DFT results

As on Se's site in RhSe2Cl7 [P21/c] was studied in r2SCAN+rVV10, against HSE06's band edges, where its defect's deepest level, from the nearer band edge equals 1.41 eV, its defect's donor level, below the conduction-band bottom equals 1.94 eV and its dopant acceptor level above the valence-band top equals 1.84 eV.
HfCoPb [F-43m] (no spin) was studied in r²SCAN, where its energy of formation equals 0.0 eV per atom.
Within r²SCAN, ZnAs [Pbca] is found to have an energy of formation of -0.2 eV per atom.
Within r²SCAN, Pt$_{4}$Sr$_{2}$P$_{3}$ [I$\bar{4}$m2, No. 119] is found to have a net moment of 0.0 μB per atom.
Hf$_{3}$Mg$_{5}$ [P4/mmm, No. 123] was studied in r2SCAN+rVV10, where its volume equals 22 Å³ per atom.
Ge$_{4}$(CO$_{3}$)Br$_{6}$·H$_{2}$O [P2$_{1}$/m, No. 11] was studied in r2SCAN+rVV10, where its density equals 4.19 g/cm³, its energy above competing phases equals 165 meV/atom and its cohesive energy equals 3.72 eV/atom.
NdNiGa<sub>4</sub> [Cmcm] was studied in r²SCAN, where its shear modulus equals 52 GPa and its Young's modulus equals 131 GPa.
LiBiO2 [P4/nmm] was studied in rev-vdW-DF2, where its volume equals 14 Å³ per atom. Experimentally, LiBiO2 (Ibam) has a volume of 14.51 Å³/atom (diffraction).
Within r²SCAN, Mn$_{10}$Si$_{3}$Sb$_{3}$ [P$\bar{6}$2m, No. 189] is found to have an energy of the cheapest swap of two unlike atoms of -0.63 eV.
Within HSE, Nb$_{4}$BaO$_{11}$ [P6$_{3}$22, No. 182] is found to have a calculated band gap of 4.2 eV.
Within r2SCAN+rVV10, MoMg$_{3}$O$_{6}$ [R3, No. 146] is found to have a net moment of 0.0 μB per atom.
Within r²SCAN, the (112) AlReSc surface [Cmcm, No. 63] is found to have a surface energy of 2.0 J/m².
Within r²SCAN, WZnYNaO$_{6}$ [P2$_{1}$, No. 4] is found to have a bulk modulus of 142 GPa.
Within RPBE, the (103) Ni$_{2}$Ta surface [I4/mmm, No. 139] is found to have an adsorption energy of O by RPBE of -2.42 eV.
Within GGA-PBEsol, Hf$_{5}$Ge$_{3}$ [P6$_{3}$/mcm, No. 193] is found to have a net moment of 0.0 μB per atom.
Within r²SCAN, HfTa5C4 [C2/m] is found to have a net moment of 0.0 μB per atom.